Computed values

ZrSSe, atomically thin sheet by HSE06 hybrid DFT (remark: doubtful) -> valence band maximum below the vacuum level 6.31 eV
CoNiSi2 [Pmc21], (010) surface, 11.6 Å film by DFT (PBE) -> specific surface energy 2.91 J/m2
TiMoC(11$\bar{2}$0) surface [P3m1], 4.5 Å thick layer by DFT (PBE) -> vacuum work function 3.54 eV
Li$_{2}$Mg$_{4}$CoAu(11$\bar{2}$0) surface [R$\bar{3}$m], 6.8 Å thick layer by DFT (PBEsol) -> vacuum work function 3.81 eV
Hf$_{2}$Ni$_{3}$Si$_{4}$(110) surface [Cmce], 4.8 Å thick layer by DFT (PBEsol) -> calculated band gap 0.00 eV
In [P63/mmc], (0001) surface, 13.8 Å film by PBEsol+D3(BJ) -> density of electronic states g(E) within roughly 0.2 eV on either side of the Fermi level 0.509 states/eV per atom
CeCo2Si2 [I4/mmm] by rev-vdW-DF2 -> density of electronic states g(E) within roughly 0.4 eV on either side of the Fermi level 1.237 states/eV per atom
zinc-blende ZnS [F-43m], (110) surface, 11.4 Å film by DFT-LDA -> electron affinity 3.99 eV [experiment: electron affinity 3.8 eV ((110) face, photoemission ionisation energy minus band gap)]
ordered Sn$_{0.25}$Ge$_{0.75}$ [I$\bar{4}$2d] by MACE-MPA-0 (machine-learned potential) (remark: doubtful: the cell and its end members may not have kept one structure) -> mixing enthalpy (reference states: Sn and Ge, both in space group I41/amd) 2.299 meV per atom
SrHCl [P4/nmm] by DFT (PBE) (remark: doubtful) -> directionally averaged hole effective mass (harmonic mean) 7.136 m₀
HfZrGe$_{2}$O$_{8}$ [P422] by r2SCAN meta-GGA (remark: doubtful) -> electron effective mass 1.54 m₀
HfSnS$_{2}$Se$_{2}$ [P3m1], gallium at the tin position ($\mathrm{Ga_{Sn}}$), substituted fraction x = 1/4 by rev-vdW-DF2 (remark: doubtful: the moment doesn't fit the electron count, so bands are partly filled on this k-mesh) -> calculated widest band gap in the vicinity of the Fermi level 0.290 eV, calculated HOMO-LUMO gap 0.000 eV
ScPb2TaO6 [Pmm2], Sn substituting for Pb, 1 in 8 by DFT (PBEsol) -> a 4.011 angstrom, lattice parameter b 8.108 angstrom, c-axis lattice parameter 4.165 angstrom, mean distance between the dopant and its 6 nearest neighbours 2.550 angstrom, change in average atomic volume 0.015 %
Cu3Sn [Pmmn], (100) surface, 4.3 Å film by revPBE -> vacuum work function 4.36 eV
ZrTa$_{2}$C$_{3}$(010) surface [Immm], 6.8 Å thick layer by DFT (PBE) -> vacuum work function 3.34 eV
Pt2Mo-type VNi2 [Immm], (001) surface, 3.7 Å film by r2SCAN meta-GGA -> vacuum work function 5.05 eV